- Fe2Co3Al [P-3m1, No. 164]: derived from a Pourbaix diagram (r²SCAN, with tabulated energies of ions and oxides) maximum Pourbaix decomposition energy per Co atom at pH 14 from −0.2 to 0.2 V 1.94 eV
- MnFe3Co4 [Im-3m, No. 229]: derived from a Pourbaix diagram (r²SCAN, with tabulated energies of ions and oxides) maximum Pourbaix decomposition energy per Co atom at pH 14 from −0.2 to 0.2 V 0.896 eV
- Co5Sn7 [I4mm]: derived from a Pourbaix diagram (r²SCAN, with tabulated energies of ions and oxides) maximum Pourbaix decomposition energy per Co atom at pH 14 from −0.2 to 0.2 V 2.769 eV